First-principles data

At the PET-OMAD-S (machine-learned potential) level, ordered BeS<sub>0.5</sub>Se<sub>0.5</sub> (I-42d) shows a mean atomic volume of 15 Å3/atom.
At the rev-vdW-DF2 level, HfTe (P-6m2) (at 4 GPa) shows a mean atomic volume of 23 Å3/atom.
At the r2SCAN meta-GGA level, ordered Mg<sub>0.5</sub>Hg<sub>0.5</sub>S (R-3m) shows a mean atomic volume of 24 Å3/atom.
In experiments on Ca2PI (R-3m), the volume is 29.75 Å³/atom (diffraction). According to vdW-DF-cx, Ca<sub>2</sub>PI (P-3m1) has a mean atomic volume of 30 Å3/atom.
At the DFT (PBEsol) level, TlIn3Br4 (Cmmm) shows a mean atomic volume of 34 Å3/atom.
At the DFT (PBEsol) level, Ba<sub>2</sub>SrY (Cmmm) shows a mean atomic volume of 46 Å3/atom.
According to DFT (PBEsol), HgMg<sub>3</sub>Se<sub>3</sub>Te (P3m1) has a mean atomic volume of 28 Å3/atom.
According to DFT (PBEsol), IrCu<sub>2</sub>Al<sub>3</sub> (P-3m1) has a mean atomic volume of 13 Å3/atom.
According to WC, Sc2CH2 (P-3m1) (-0.5% biaxial strain in the (0001) plane) has a mean atomic volume of 10 Å3/atom.
At the WC level, SrNaN (I4mm) shows a mean atomic volume of 17 Å3/atom.
According to optB88-vdW, ordered In<sub>0.2</sub>Ga<sub>0.8</sub>Sb (I-4m2) has a mean atomic volume of 32 Å3/atom.
At the r2SCAN meta-GGA level, NaNCO (R-3) shows a mean atomic volume of 18 Å3/atom.
According to r2SCAN meta-GGA, Sn5SSe2Te2 (I4mm) has a mean atomic volume of 29 Å3/atom.
At the rVV10 level, Zr<sub>2</sub>SnPtSe<sub>8</sub> (P3m1) shows a mean atomic volume of 25 Å3/atom.
At the r2SCAN meta-GGA level, TiAs (P-6m2) (-2% biaxial strain in the (0001) plane) shows a mean atomic volume of 17 Å3/atom.
At the DFT-LDA level, CoIn (Pm-3m) shows a mean atomic volume of 14 Å3/atom.